Pb2SbBr (space group P4/mmm), on the lattice of Pb2SbCl; PW91 (remark: doubtful); ⟨v_F⟩: 5.879 10⁵ m/s
orthorhombic GeO8Si3 (space group Cmmm, no. 65), biaxially strained by +1.5% in the (001) plane; GLLB-SC; electron effective mass m*: 0.46 mₑ
trigonal Ge2PbSi (space group P3m1, no. 156); PBE; total DOS at the Fermi energy: 0.238 states/eV per atom; ⟨v_F⟩: 4.328 10⁵ m/s
monoclinic Ge4Ni3Pd (space group Pm, no. 6); r2SCAN (remark: doubtful: it includes the strain energy of another functional's geometry); formation energy: -0.29 eV atom⁻¹
tetragonal O6Pb2TiZr (space group P4/mmm, no. 123), initial space group P4/mmm; PBEsol; electron effective mass m*: 0.27 mₑ
cubic AlAs; GFN1-xTB (tight binding); V/N: 21.7 Å3/atom [experimental value: volume 22.67 Å³/atom (diffraction)]
monoclinic CrHfO4 (space group P21/c, no. 14); r2SCAN; total magnetic moment per atom: 0.33 Bohr magnetons per atom
monoclinic InS3Sb (space group Cm, no. 8), at a pressure of 0.5 GPa; PET-OMAD-S (machine-learned potential); V/N: 28.9 Å3/atom
tetragonal Cd2CuO6Tl2 (space group I4/mmm, no. 139); PBE; V/N: 14.1 Å3/atom
tetragonal GeSc2Te4 (space group I-4m2, no. 119); LAK (remark: doubtful: it includes the strain energy of another functional's geometry); formation energy: -0.73 eV atom⁻¹
rhombohedral GeTe, biaxially strained by +0.8% in the (11-20) plane; HSE06@PBE; theoretical lowest direct bandgap: 0.829 eV
monoclinic SSe2 (space group C2, no. 5), biaxially strained by -2% in the (001) plane; LDA; V/N: 21.3 Å3/atom
GeSi7 (space group Pmm2); rSCAN; V/N: 20.4 Å3/atom
monoclinic CuI2NaO6 (space group Pc, no. 7); HSE06; theoretical lowest direct bandgap: 2.286 eV
monoclinic Al4As3Sb (space group Cm, no. 8), +1% (010) biaxial strain, out-of-plane dimension fixed; PBEsol; theoretical lowest direct bandgap: 0.774 eV
monoclinic CoPdSi2 (space group P21, no. 4); PET-OMat-S (machine-learned potential); V/N: 12.6 Å3/atom